First-principles data

formula	symmetry	case	experimental value	functional	result
Ba8Au2P	C2/m	(100) surface, 6.6 Å film	-	PET-OMAD-S (machine-learned potential)	specific surface energy 0.17 J m-2
layered MoLiO₂(101̄0) slab	R3̄m, No. 166	4.0 Å film	-	PBEsol+DMFT	max. long-lived d moment (PM state) 0.263 μ_B; maximum short-time (τ = 0) d-shell moment 1.782 μ_B; quasiparticle mass renormalisation 1.177
ferrous niobate	C2/m, No. 12	-	FeNb2O6 (Pbcn): volume 11.43 Å³/atom (diffraction)	r²SCAN	atomic volume 12.3 Å³/atom
ScIn4Ga3N8	Cm	Zn substituting for In (site 2 of 4), 1 in 8	-	r²SCAN	cell length a 12.34 angstrom; unit-cell edge length b 3.366 angstrom; unit-cell parameter c 11.80 angstrom; avg. dopant–NN distance (4 neighbors) 2.031 angstrom; ΔV_atom/V_atom -1.711 %